Simulation summary

According to r2SCAN+D4, EuZnGeS4 [Fddd, no. 70] has a lattice constant a of 12.144 angstrom, a length of lattice vector b of 20.317 angstrom and a lattice parameter c of 20.364 angstrom. When EuZnGeS4 (Fddd) is measured, a = 12.234, b = 20.398, c = 20.682 Å (296 K, diffraction, on the paper's own axes).

According to PBE0, Zr5Pb3 [P6_3/mcm, no. 193] has a lattice constant a of 8.589 angstrom and a lattice parameter c of 5.837 angstrom. As measured, it has a = 8.53 Å (Mn5Si3 type).

At the PBE0 level, scheelite-type ZrGeO4 shows a lattice constant a of 4.862 angstrom and a lattice parameter c of 10.554 angstrom. In experiments on it, a = 4.871, c = 10.57 Å (scheelite).

At the PBE0 level, L21 Cu2MnAl shows a lattice constant a of 6.011 angstrom. Measurements on Cu2MnAl (Fm-3m) find a = 5.912 Å (cubic).

According to SCAN, Cr2N [P-31m, no. 162] has a lattice constant a of 4.828 angstrom and a lattice parameter c of 4.516 angstrom. Experimentally, Cr2N (P-31m) has a = 4.806, c = 4.479 Å (ε-Cr2N, hcp Cr with ordered N, N-rich phase boundary, superstructure cell).

At the optB88-vdW level, half-Heusler TiCoSn shows a lattice constant a of 5.936 angstrom. When it is measured, a = 6.009 Å (diffraction).

At the MS2 level, chalcopyrite AgGaTe2 shows a lattice constant a of 6.290 angstrom and a lattice parameter c of 12.090 angstrom. As measured, it has a = 6.301, c = 11.96 Å (chalcopyrite, 298 K).

According to r2SCANh, BeAl6O10 [P2_1/c, no. 14] has a lattice constant a of 8.899 angstrom, a length of lattice vector b of 13.781 angstrom, a lattice parameter c of 9.526 angstrom and a unit cell parameter beta of 90.03 deg.